Simulation summary

When C4 N4 Nb1 Ta6 W1 [Fmm2] (-1% uniaxial strain along [010]) is calculated with GGA-PBEsol, the volume is 10.8 Å³/atom.

We ran GGA-PBEsol on Cu9In2Ge [P4/mmm] and found that its volume is 13.1 Å³/atom.

When Heusler MnNi2Sb is calculated with PET-OMat-S (machine-learned potential), the volume is 13.9 Å³/atom. As measured, it has a volume of 13.50 Å³/atom (diffraction).

We ran SevenNet-l3i5 (machine-learned potential) on Fe1 Lu2 O4 [I4/mmm] and found that its volume is 12.4 Å³/atom.

We ran r2SCAN+rVV10+SOC on GeCl3F3Si [C2/m] (at 4 GPa) and found that its volume is 18.7 Å³/atom.

We ran GGA-PBEsol on Mg1 Na4 Se6 Si2 [C2] (-2% uniaxial strain along [100]) and found that its volume is 23.0 Å³/atom.

We ran PET-OMat-S (machine-learned potential) on Mg3 S2 Se1 Te1 Zn1 [C2] and found that its volume is 25.7 Å³/atom.

When Ge2 U1 Zn2 [I4/mmm] is calculated with r²SCAN, the volume is 18.5 Å³/atom.

We ran PET-OMAD-S (machine-learned potential) on Ni1 Ru7 [P-6m2] (-0.5% biaxial strain in the (10-10) plane) and found that its volume is 12.9 Å³/atom.

When Au3 Cu4 Si1 [P4/mmm] (at 9 GPa) is calculated with PET-OMAD-S (machine-learned potential), the volume is 13.0 Å³/atom.

We ran LDA on As4 In7 P1 Sb2 [R3m] and found that its volume is 28.9 Å³/atom.

We ran r²SCAN on Ir1 Pt2 Ru3 Sn3 Ti3 [Imm2] (+1.5% uniaxial strain along [100]) and found that its volume is 15.9 Å³/atom.